First-principles data

With r2SCAN meta-GGA, we obtain for SnCdPb2S4 (space group R3m) a V/N of 24.5 Å^3/atom.
With DFT (PBEsol), we obtain for FeSbTe (space group P21/c) (remark: doubtful) an effective mass of electrons of 1.74 m₀.
With BEEF-vdW, we obtain for Co3FeTi4 (space group I4/mmm) (I4/mmm atomic arrangement with 42% mixed pairs) (remark: doubtful: it includes the strain energy of another functional's geometry) an energy relative to the P4/mmm ordering of 0.267 meV atom⁻¹.
With DFT (PBEsol), we obtain for ordered Y3Ru2Zn0.5Cd0.5 (space group P4/mmm) (at 1 GPa) a V/N of 20.2 Å^3/atom.
With DFT (PBEsol), we obtain for Al2PtFe (space group P4/mmm) a Debye temperature derived from elastic moduli of 437.1 K.
With HSE06 hybrid DFT, we obtain for NdNaSe2 (space group R-3m) a calculated energy gap of 2.52 eV.
With HSE06+D3, we obtain for C2H3AgClN (space group P21/m) (at 3 GPa) a longest center-to-vertex distance in the Ag coordination polyhedron of 2.036 Å and a ΔV/V of -15.79 %.
Calculations on ordered Sn0.5Ge0.5Ga2Se4 (space group R3m) with MACE-MPA-0 (machine-learned potential) (remark: without LO-TO splitting) yield a highest Γ-point phonon frequency of 171 cm⁻¹.
Calculations on SnClI (space group Pnma) (+1% [010] uniaxial strain) with HSE06@PBE yield a calculated minimum vertical band gap of 3.108 eV.
With DFT (PBEsol), we obtain for ordered In0.5Ga0.5P0.75As0.25 (space group Pm) (remark: doubtful: the gap is so narrow that the bands may be inverted) an orientationally averaged effective hole mass (harmonic average) of 0.094 m₀.
Calculations on Sb2Te3 (space group R-3c) (-1% [1-100] uniaxial strain) with TM yield a V/N of 35.5 Å^3/atom. In experiments on unstrained Sb2Te3 (R-3m), the volume is 31.24 Å³/atom (diffraction).
Calculations on alpha-CO ([001] axis strained by -3.6%, remaining dimensions unchanged) with r2SCAN+D4 yield an E(ε) − E(0) of 1.939 meV atom⁻¹ and a uniaxial stress (tension positive) of -0.321 GPa.